Simulation summary

body-centered cubic Rb / AM05 / density of states within about 0.2 eV of the Fermi energy: 0.904 states/eV per atom / mean carrier speed at the Fermi energy: 7.375 10⁵ m/s
VNbC$_{2}$ in P4/mmm / PBE / V/N: 10.3 Å³ per atom
YLuSi$_{2}$O$_{7}$ in C2/c / PBEsol / conduction-band effective mass: 0.48 m_e
Ag$_{12}$Sn$_{3}$Sb in Pmm2, under uniaxial strain of -4.5% in the [100] direction, other dimensions fixed / revTPSS / density of states within about 0.4 eV of the Fermi energy: 0.245 states/eV per atom
ZrPI in P3m1 / vdW-DF2 / Hill-averaged shear modulus G$_{H}$: 14.28 GPa / aggregate Young's modulus Y (VRH): 36.17 GPa / elastic stiffness constant C$_{11}$: 81.17 GPa / elastic stiffness constant C$_{12}$: 21.78 GPa / elastic stiffness constant C$_{13}$: 7.44 GPa
Li4Cd2CS2 in P4/mmm / r2SCAN / E$_{f}$: -0.35 eV atom⁻¹
MnFeCo$_{3}$Pd$_{3}$ in R$\bar{3}$m / PET-OMat-S (machine-learned potential) / V/N: 13.2 Å³ per atom
α-Sn, biaxial ε$_{∥}$ = +1%, (111) plane / GFN1-xTB (tight binding) / V/N: 34.8 Å³ per atom [observed: unstrained Sn (Fd-3m): volume 34.19 Å³/atom (diffraction)]
TiCoAl in P3m1 / PET-OMat-S (machine-learned potential) / lowest optical phonon frequency at Γ (imaginary shown as negative): 84.29 cm^-1
tetragonal perovskite SrHfO$_{3}$, under biaxial strain of +4.5% in the (001) plane, other dimensions fixed / PBE (remark: doubtful) / strain energy per atom: 52.97 meV atom⁻¹
TiPt$_{2}$CoSi$_{4}$ in Pm, uniaxially strained by +0.75% along [010] / MACE-MPA-0 (machine-learned potential) / strain energy per atom: 0.200 meV atom⁻¹ / uniaxial stress (tension positive): 0.586 GPa
PbGeAs2 in R3m / SevenNet-l3i5 (machine-learned potential) (remark: doubtful: it includes the strain energy of another functional's geometry) / E$_{f}$: 0.03 eV atom⁻¹
W4S5Se3 in Pm, +1% biaxial strain in the (001) plane, other dimensions held / r2SCAN / conduction-band effective mass: 0.43 m_e
trigonal Sn4BNS2 in P-3m1 / PBEsol / E$_{f}$: 0.13 eV atom⁻¹
Cd$_{4}$HgSe$_{5}$ in I$\bar{4}$m2 / PBEsol+D3(BJ) / calculated band gap: 0.34 eV
CaPd5 in P6/mmm, +1.6% biaxial strain in the (0001) plane / PBEsol / strain along the (0001) plane normal: -1.129 %
YBiMn$_{2}$O$_{6}$ in R3 / PBE+U / a-axis length: 5.559 Å / unit-cell parameter c: 14.74 Å
NbWS$_{2}$Se$_{2}$ in P3m1, biaxial ε$_{∥}$ = +2%, (0001) plane / LDA / density of states within about 0.2 eV of the Fermi energy: 0.488 states/eV per atom
CdZnGa$_{4}$O$_{8}$ in F$\bar{4}$3m, biaxial ε$_{∥}$ = -1.2%, (110) plane / PBEsol / mass per unit volume: 6.399 g/cc / mean nearest-neighbour (NN) spacing: 1.991 Å / shortest Ga–neighbor distance in the first coordination shell: 1.971 Å / d$_{max}$ from Ga to its first coordination shell: 2.033 Å / strain along the (110) plane normal: 1.121 %
1T-HfSe$_{2}$ in P$\bar{3}$m1, under biaxial strain of +3% in the (0001) plane, other dimensions fixed / rev-vdW-DF2 (remark: without LO-TO splitting) / highest phonon wavenumber at q = 0 (without LO–TO splitting): 201 cm^-1
Cd$_{2}$AsCl in R3m / PBE+D3(BJ) / E$_{f}$: -0.34 eV atom⁻¹
FeCoPtNi in Pmmm, uniaxially strained by -1.6% along [001] / PBEsol (remark: doubtful) / strain averaged over the two transverse directions: 0.547 %
GeSi$_{13}$ in R3m / Tersoff (force field) / K$_{0}$: 96 GPa
HfMoN$_{2}$ in P$\bar{3}$m1, biaxial ε$_{∥}$ = +1.6%, (10$\bar{1}$0) plane / r2SCAN / V/N: 11.1 Å³ per atom